compound & symmetry & case & measured & theory & remark & bulk modulus B$_0$ [GPa] \\
\hline
Pt2 Ta1 Ti5 & P$\bar{4}$m2, #115 & - & - & EAM (force field) & - & 141 \\
Hf1 Mn2 O8 W1 & Cmmm, #65 & - & - & MACE-MPA-0 (machine-learned potential) & - & 165 \\
Ga3 N8 Sc5 & Cmmm, #65 & - & - & PET-OMat-S (machine-learned potential) & - & 190 \\
MgHg4Zn3Te8 & P3m1 & - & - & PET-MAD-S 1.6 (machine-learned potential) & - & 41 \\
Ga2 Mo1 Ti3 & Cmmm, #65 & - & - & r2SCAN meta-GGA & - & 149 \\
Pb3 S2 Te1 & P6$_3$mc, #186 & - & - & SevenNet-0 (machine-learned potential) & doubtful: the cell is unstable against strain in DFT & 29 \\
Ir2 Nb1 & Fd$\bar{3}$m, #227 & - & - & HSE06 hybrid DFT & - & 317 \\
Ag1 Co4 Ni3 & P2/m, #10 & - & - & EAM (force field) & - & 151 \\
Co1 Ir1 Rh1 V1 & Pmmm, #47 & - & - & MACE-MPA-0 (machine-learned potential) & - & 272 \\
O2 Se1 & P4$_2$/mnm, #136 & - & - & r²SCAN+D3(BJ) & - & 178 \\
Al4 As3 Ga2 Sb3 & P3m1, #156 & - & - & PET-OMAD-S+D3(BJ) (machine-learned potential) & - & 60 \\
As1 Ga1 In1 N1 & Pmm2, #25 & - & - & PET-OMAD-S (machine-learned potential) & - & 93 \\
SrCrFeP2 & I-4m2 & - & - & r2SCAN meta-GGA & - & 85 \\
Al2 Co1 In1 & Cmcm, #63 & - & - & DFT (PBEsol) & - & 105 \\
Ba1 Ca1 H1 P1 & P6$_3$mc, #186 & - & - & optB88-vdW & - & 35 \\
SnTe2 & P63mc & - & - & r²SCAN+D3(BJ) & - & 32 \\
Mg5 Zn1 & Amm2, #38 & - & - & DFT (PBEsol) & - & 41 \\
Ge3 Ni5 Pt3 Si5 & Cm, #8 & - & - & PET-OMat-S (machine-learned potential) & - & 153 \\
Al1 Ga3 N3 P1 & Ima2, #46 & - & - & MACE-MPA-0+D3(BJ) (machine-learned potential) & - & 117 \\
Fr1 Na1 Rb1 Sb1 & P$\bar{3}$m1, #164 & - & - & PET-MAD-S 1.6+D3(BJ) (machine-learned potential) & - & 14 \\
Fe1 Ni6 Zr1 & P4/mmm, #123 & - & - & EAM (force field) & - & 162 \\
Cu1 Pt5 & P4/mmm, #123 & - & - & HSE06 hybrid DFT & - & 245 \\
Cd1 Se4 Zn3 & P$\bar{4}$m2, #115 & - & - & DFT (PBEsol) & - & 62 \\
La1 Mn1 Ru1 Si2 & I$\bar{4}$m2, #119 & - & - & DFT (PBEsol) & - & 134 \\
Pd5Cu & P4/mmm & - & - & EAM (force field) & - & 180 \\
Pd3 V1 & P6$_3$/mmc, #194 & - & Pd3 V1 (I4/mmm): bulk modulus = 180.3 GPa (ultrasonic sound velocities at 10 MHz) & PET-OMat-S (machine-learned potential) & - & 167 \\
BaSrCu2S2F2 & P4mm & - & - & DFT (PBEsol) & - & 72 \\
Al1 Sc2 Zn1 & P4/mmm, #123 & - & - & DFT (PBEsol) & - & 83 \\
Ba1 Bi1 O6 Sb1 & P312, #149 & using the BaBiAsO$_6$ cell parameters & - & SevenNet-0 (machine-learned potential) & - & 105 \\
La1 P1 Sb1 Y1 & R3m, #160 & - & - & r2SCAN meta-GGA & - & 69 \\
Ni7 Pt5 & C222, #21 & - & - & MEAM (force field) & - & 226 \\
Au1 In3 Zr4 & P4/mmm, #123 & - & - & DFT (PBEsol) & - & 111 \\